First-principles data

DFT (PBEsol) gives a neutral H interstitial in α-Ga4GeO8 (C2/m) (26-atom cell, from the pure elements) a defect formation energy of 1.12 eV. DFT (PBE) predicts that HfZrAu3In3 intermetallic (#42) has a volume of 20.4 Å³/atom. HSE06 hybrid DFT gives a (0001)-oriented surface of dialuminum trisulfide (#167) (10.9 Å thick film) an electron affinity of 5.45 eV. DFT (PBE) gives a free-standing 2D crystal of Mo3Te4Se2 (remark: doubtful: the cell and its end members may not have kept one structure) an energy of mixing from MoTe2 and MoSe2 as such sheets of 7.136 meV/atom. B3LYP+D4 gives cadmium zinc sulfide (CdZn4S5) (#160) a calculated smallest direct gap of 3.080 eV. As measured, CdZn4S5 (alloy, F-43m) has a band gap of 3.25 eV (film, 190 nm, optical absorption). r²SCAN+D3(BJ) predicts that a free-standing 2D crystal of MoSSe (#8) (1L nanosheet) has a cleavage energy of 0.43 J/m2. DFT (PBE) gives Sn2SeTe (#166) a volume of 30.2 Å³/atom. DFT (PBE) predicts that a (110)-oriented surface of Pb3S2Se (#139) (12.2 Å thick film) (remark: doubtful) has a surface energy of 0.09 J/m2. SevenNet-0 (machine-learned potential) predicts that a free-standing 2D crystal of aluminium nitride has a mean in-plane Young's modulus of the sheet of 109.8 N/m. DFT (PBE) predicts that a substitutional fluorine impurity at the oxygen site (FO) in titanium(IV) oxide-II (#60) (substitution level 1/16) has a lattice constant a of 4.595 Å, a lattice constant b of 5.584 Å, a lattice constant c of 4.971 Å, a mean distance from the doped site to its 3 nearest neighbours of 2.139 Å and a change in volume per atom of 1.252 %. DFT-LDA predicts that a free-standing 2D crystal of cadmium dichloride (#166) (number of layers: 3) has an ionization energy of 8.05 eV. DFT (PBE) gives the (100) surface of Sc5InN6 (C2/m) (4.8 Å film) a work function of 3.48 eV. r2SCAN meta-GGA gives W3Mo intermetallic (#65) (remark: doubtful) a mean Fermi velocity of 7.896 10⁵ m/s. DFT (PBEsol) predicts that Sc2GeSiO7 (#8) (remark: doubtful) has a mean electron mass of 2.20 m_e. DFT (PBEsol) gives a neutral Ti-on-Zr antisite in HfZrTiN3 (P3m1) (24-atom cell) a mean outward shift of the defect site's first shell of neighbours of -0.053 Å and a largest shift of a host atom of 0.064 Å. rev-vdW-DF2 gives a (10-11)-oriented surface of ilmenite-type lithium metaniobate (17.3 Å thick film) an electron affinity of 4.03 eV. Experimentally, LiNbO3 (R3c) has an electron affinity of 1.5 eV. DFT (PBE) gives a (11-20)-oriented surface of NiAg intermetallic (#187) (8.2 Å thick film) (remark: doubtful) a spin polarisation near the Fermi level of -61.67 %. PBE0@PBE gives a (11-20)-oriented surface of Ca2Cl3Br (#187) (7.1 Å thick film) a calculated band gap of 6.18 eV. DFT (PBEsol) gives CoPtCu5 intermetallic (#8) a shortest distance between two atoms of 2.477 Å. DFT-LDA gives a (10-11)-oriented surface of nickel molybdenum silicide (Ni6MoSi6) (#191) (11.0 Å thick film) (remark: doubtful: it includes the strain energy of another functional's geometry) a surface energy of 2.28 J/m2. r²SCAN+D3(BJ)-ATM gives disilver sulfide (#63) (remark: doubtful: it includes the strain energy of another functional's geometry) an energy of formation of -0.12 eV/atom. In experiments on Ag2S (α), the formation enthalpy is -31.8 kJ/mol, or -0.11 eV/atom (298 K). DFT (PBEsol) gives a (110)-oriented surface of Na2Mg2SbAs (#51) (4.5 Å thick film) an ionization energy of 3.71 eV. DFT (PBE) gives a (110)-oriented surface of zinc-blende niobium(III) nitride (16.8 Å thick film) a mean distance to the nearest neighbour of 2.017 Å, a distance between the film's outermost nuclei of 15.37 Å and a shortest distance between two atoms of 1.943 Å. DFT (PBE) predicts that a (11-20)-oriented surface of cesium rubidium titanium fluoride (CsRbTiF6) (#156) (12.1 Å thick film) has an electron affinity of 3.20 eV.